DFT results

[DFT-r2SCAN] fluorite-type AuIn2: ΔHf = -0.31 eV/atom [experiment: formation enthalpy = -18 kcal/mol (298.15 K)]
[r²SCAN+rVV10] Hf2InN (space group P63/mmc): ΔHf = -1.19 eV/atom
[r²SCAN+rVV10] triclinic Na6O2(O2) (space group P-1, No. 2): ΔHf = -1.29 eV/atom
[DFT-r2SCAN] K2Na(SCN)3 (space group R3): ΔHf = -0.47 eV/atom
[DFT-r2SCAN] Li2HgCd (space group Fm-3m): ΔHf = -0.31 eV/atom
[DFT-r2SCAN] gamma-Bi2WO6: ΔHf = -1.84 eV/atom [experiment: formation enthalpy = -1441 kJ/mol, or -1.659 eV/atom (oxide-melt solution calorimetry)]
[DFT-r2SCAN] trigonal NaLi4Sb (space group P-3m1, No. 164), spin polarisation off: ΔHf = -0.40 eV/atom
[r²SCAN+rVV10] tetragonal RbAlAs2 (space group P42/mnm, No. 136): ΔHf = -0.60 eV/atom